DFT results

[PBEsol] CsBi2F7 in Cmmm, at p = 7.5 GPa: volume = 17.4 Å³/atom
[PBEsol] Cs2Pd2PtSe4 in Fmmm (remark: without LO-TO splitting): highest zone-center phonon = 250 cm-1
[HSE06+D3(BJ)] CoAsO4 in C2/m: electron effective mass = 1.11 m_e
[PBEsol] CdPb2S3 in Immm, +0.8% biaxial strain parallel to (001): lowest optical phonon at the zone centre (negative if imaginary) = -47.83 cm⁻¹
[PET-OMat-S (machine-learned potential)] Zn2ScSn in P4/mmm: elastic constant C44 = 35.77 GPa, Poisson's ratio (Hill average) = 0.255, longitudinal speed of sound in a polycrystal = 4.227 km/s, transverse speed of sound in a polycrystal = 2.424 km/s, elastic Debye temperature = 301.7 K
[HSE06] Sr2CuInO3S in P4/nmm, -0.8% biaxial strain in the (001) plane: lattice constant a = 4.059 Å, lattice constant c = 15.67 Å, density = 5.577 g/cm³, mean distance to the nearest neighbour = 2.260 Å, shortest distance from In to its first shell of neighbours = 2.067 Å, longest distance from In to its first shell of neighbours = 2.087 Å [experiment: unstrained Sr2CuInO3S (P4/nmm): a = 4.092 Å (powder XRD)]
[r2SCAN] epsilon1-Cu3Ge in Pmmn, +3% biaxial strain in the (010) plane, other dimensions held: density of states within about 0.2 eV of the Fermi level = 0.281 states/eV per atom, energy relative to the unstrained cell = 20.09 meV/atom, mean in-plane stress, positive in tension = 7.960 GPa
[PBEsol+SOC] AgCuAsO4 in I-4: magnetic moment = 0.14 μB/atom
[rev-vdW-DF2] Ba2CoAuN in P4/mmm (remark: doubtful: it includes the strain energy of another functional's geometry): formation energy = -0.65 eV/atom
[LMBJ] MgZn2WO6 in R3: hole mass (harmonic mean over directions) = 2.342 m_e
[PET-MAD-S 1.6 (machine-learned potential)] SnSSe in I4_1md, uniaxially strained by +0.5% along [110]: mean lattice thermal conductivity at 300 K = 4.180 W/(m K), lattice thermal conductivity across the c axis at 300 K = 4.232 W/(m K), lattice thermal conductivity along the c axis at 300 K = 4.076 W/(m K), mean lattice thermal conductivity at 300 K with a single isotope of each element = 4.231 W/(m K)
[MACE-MPA-0 (machine-learned potential)] VRu5 in Cmmm (remark: without LO-TO splitting): highest zone-center phonon = 210 cm-1
[PBEsol] ScCuOTe in P4/nmm: hole mass (harmonic mean over directions) = 0.402 m_e, shear modulus (Hill average) = 39.35 GPa, Young's modulus (Hill average) = 103.2 GPa, elastic constant C11 = 181.3 GPa, elastic constant C12 = 55.40 GPa
[r2SCAN] tantalum(II) oxide in R-3m, at p = 16 GPa: density of states within about 0.2 eV of the Fermi level = 0.379 states/eV per atom, mean Fermi velocity = 8.621 10⁵ m/s
[PBEsol] SrCu2P in I-4m2: lowest optical phonon at the zone centre (negative if imaginary) = 116.0 cm⁻¹, resistivity from phonons at 300 K (in the basal plane) = 59.16 μΩ cm, resistivity from phonons at 300 K (along c) = 47.17 μΩ cm, electron-phonon coupling constant λ = 0.598, electrons' mean free path at 300 K = 3.955 nm
[r2SCAN] Si5C4Ge in Cm (remark: without LO-TO splitting): highest zone-center phonon = 807 cm-1
[PET-OMat-S (machine-learned potential)] RbNaTl2Si2 in P4mm: elastic constant C44 = 6.55 GPa, Poisson's ratio (Hill average) = 0.303, longitudinal speed of sound in a polycrystal = 2.246 km/s, transverse speed of sound in a polycrystal = 1.194 km/s, elastic Debye temperature = 126.2 K
[PBEsol] Zr3Au in P4/mmm: resistivity times mean free path, ρλ (in the basal plane) = 15.98 10⁻¹⁶ Ω m², resistivity times mean free path, ρλ (along c) = 25.16 10⁻¹⁶ Ω m²
[optPBE-vdW] Na2HPS4 in Cm: volume = 22.8 Å³/atom
[LDA] Rb3K3Te2SSe3 in R3: electron effective mass = 0.27 m_e
[HSE06] RbLi2F3 in I4/mmm (remark: without LO-TO splitting): highest zone-center phonon = 457 cm-1
[r2SCAN] Ni3Pd in I4/mmm: volume = 11.7 Å³/atom
[LDA] AgGaTeS in I2_12_12_1 (remark: doubtful): hole mass (harmonic mean over directions) = 0.158 m_e
[AM05] MgAs2 in I4122: hole mass (harmonic mean over directions) = 0.285 m_e
[r2SCAN] La2PtAgZn4 in Amm2: volume = 20.2 Å³/atom
[PET-MAD-S 1.6 (machine-learned potential)] TaNbWSi6 in Fmm2: volume = 14.0 Å³/atom
[HSE06] MgV4AlC2 in P-6m2: density of states within about 0.2 eV of the Fermi level = 0.415 states/eV per atom
[r2SCAN] Ge3Si2C3 in Fmm2 (remark: without LO-TO splitting): highest zone-center phonon = 731 cm-1
[r2SCAN+SOC] La2Ru2SiGe in Imma: density of states within about 0.4 eV of the Fermi level = 0.663 states/eV per atom, energy of mixing from LaRuGe and LaRuSi in the P4/nmm structure = -0.456 meV/atom
[mBEEF] Sr4BaTe5 in I4/mmm: formation energy = -1.98 eV/atom
[r2SCAN-L] In2BiSb3Te2 in P1 (remark: doubtful: it includes the strain energy of another functional's geometry): energy of mixing from InSb2Te and InBi2Te in the P-1 structure = -5.791 meV/atom
[HSE06] Zn3GaAlO6 in R3m: computed smallest direct gap = 3.156 eV, hole mass (harmonic mean over directions) = 1.213 m_e